Computed values

[the study of adsorption in HSE06 (starting from r2SCAN's structures)] InSiS3 in P-31m, (10-10) surface, slab: large: HSE06 ΔE_ads(H) = 0.34 eV
[r²SCAN] GdMgPt in P-62m: calculated density = 9.66 g/cm3, energy relative to competing phases = -55 meV atom⁻¹, crystal binding energy relative to isolated atoms = 4.77 eV/atom, density of states at the Fermi level = 0.61 per eV per atom
[HSE06, as a correction to r2SCAN] LiBC in P63/mmc, (0001) surface: ionization energy I from DFT-HSE06 = 1.19 eV, HSE06 electron affinity = -0.43 eV
[QSGW with the vertex] monoclinic Ga2Li2S3Te in C2: vertex-corrected QSGW band gap = 4.23 eV, minimum vertical gap Eg,dir at the vertex-corrected QSGW level = 4.23 eV
[HSE06] cubic CdSe4Zn3 in P-43m: calculated Eg^dir = 2.11 eV, calculated fundamental gap including spin–orbit effects = 1.96 eV; vs measured: CdSe4Zn3 (alloy, F-43m): band gap = 2.46 eV (film, 15 K, photoluminescence)
[r2SCAN+rVV10] tetragonal CaLi2O4Ti in I-42m: net magnetic moment μ = 0.00 Bohr magnetons per atom
[r²SCAN] NaSr17Cu18P18 in P-3m1, (11-20) surface: electron work function = 3.43 eV
[r2SCAN+rVV10] tetragonal O4RhTa in I41md: formation energy from the elements = -2.24 eV/atom